Simulation summary

Compound, Symmetry, Case, Method, Remark, Result, expt.
chalcopyrite CdGeP₂, I-42d, "lead atom occupying a cadmium lattice site, 1 of 10 replaced", PBEsol, -, calculated HOMO-LUMO energy gap ΔEHL 0.252 eV, -
M-type TaLuO₄, -, "lithium atom occupying a tantalum lattice site, 1 of 4 replaced", r2SCAN, -, substitution energy E_sub 12.44 eV, -
IrTiSc, Pnma, "(0 0 1) surface plane, 7.7 Å thick film", r2SCAN+SOC, doubtful: it includes the strain energy of another functional's geometry, E_surf 1.78 J/m2, -
NbSe₂Br₂, C2/m, "2D slab, 1-layer", MS1, -, E_vac − E_CBM 3.92 eV, -
ZnNi₄, I4/m, -, HSE06, doubtful: it includes the strain energy of another functional's geometry, formation energy from the elements -0.11 eV per atom, -
Zn₂SSe, I-42d, -, Stillinger-Weber (force field), -, single-crystal elastic constant C44 39.17 GPa; Poisson's ratio (Voigt–Reuss–Hill average) 0.317; aggregate compressional wave velocity VP 5.300 km/s; transverse acoustic velocity vT in polycrystalline form 2.746 km/s; Debye temperature ΘD from the average sound velocity 329.2 K, -
W₂V₂CN₃, Fmm2, "neutral nitrogen-site vacancy (next to 4 V and 2 W), periodic cell with 24 atoms", HSE06, -, DOS within ~0.4 eV of EF 0.126 states/eV per atom; spin polarisation in the vicinity of the Fermi level 35.06 %; total spin moment per cell 3.458 μ_B; maximum local spin moment 0.851 μ_B, -
TiTl₂LiCl₆, R-3, "neutral lithium-site vacancy, relative to the pure elements, supercell of 40 atoms", PBEsol, -, formation energy 1.60 eV, -
Al₃RuZr₃Ge₂, P31m, "silicon atom occupying a germanium lattice site, 1 of 6 replaced", optB88-vdW, -, DOS within ~0.4 eV of EF 0.545 states/eV per atom, -
Sn₅Ge₇, P-4m2, "antimony atom occupying a germanium lattice site (site 4 of 4), 1 of 14 replaced", PBEsol, -, substitution energy E_sub 0.44 eV, -
orthorhombic IrSi, -, "(1 1 0) surface plane, 9.8 Å thick film", r2SCAN, -, workfunction 4.92 eV, IrSi (Pnma): work function 5.08 eV (photoemission in UHV)
TaPt2Se5Te, Cm, "Sb substituting for Te, 1 in 6", rVV10, -, DOS within ~0.4 eV of EF 0.345 states/eV per atom, -
BiAgSF₂, Cmcm, "(1 0 0) surface plane, 7.6 Å thick film", HISS+SOC, doubtful: it includes the strain energy of another functional's geometry, E_surf 0.13 J/m2, -
CoTi₆S₂, P31m, "neutral titanium-site vacancy (11-fold site), periodic cell with 27 atoms", LDA, -, DOS within ~0.4 eV of EF 0.894 states/eV per atom, -
IrGe₄, P3₁21, "platinum atom occupying an iridium lattice site, 1 of 6 replaced", HSE06, -, substitution energy E_sub 0.13 eV, -
Ga₂ScLa, P4/mmm, "lithium atom occupying a gallium lattice site, 12.5% Li doping", optPBE-vdW, -, DOS within ~0.4 eV of EF 0.676 states/eV per atom, -